When AgIr$_{7}$ (space group No. 225) is calculated with HSE06 hybrid DFT, the calculated band gap is 0.0 eV. We ran HSE06 hybrid DFT on Na2LaBiSe4 (space group P2/m) and found that its calculated band gap is 2.2 eV. We ran DD-RSH-CAM on Ga4AlInN6 (space group R3) and found that its calculated band gap is 3.3 eV. We ran DFT (PBEsol) on InNb$_{15}$ (space group No. 221) and found that its calculated band gap is 0.0 eV. We ran HISS on TaCo (space group R-3m) (remark: doubtful: it relaxed to a cell whose proportions differ from the given one's by over 8%) and found that its calculated band gap is 0.0 eV. When ZnPd$_{2}$Mg (space group No. 225) is calculated with DFT (PBEsol), the calculated band gap is 0.0 eV. When 24R-SiC is calculated with TASK, the calculated band gap is 2.4 eV. In experiments on SiC (R3m), the band gap is 2.73 eV (24-layer polytype, the lowest indirect exciton gap, at an unstated temperature). When CuPtWTi (space group No. 6) is calculated with HSE06 hybrid DFT, the calculated band gap is 0.0 eV.